How well do first-principles methods describe C12H12N2O16Yb2 (P-1)?

### Volume
| source | value | notes |
|---|---|---|
| r²SCAN+rVV10 | 9.57 Å³/atom | calculated |
| lab | 9.95 Å³/atom | 298 K, diffraction |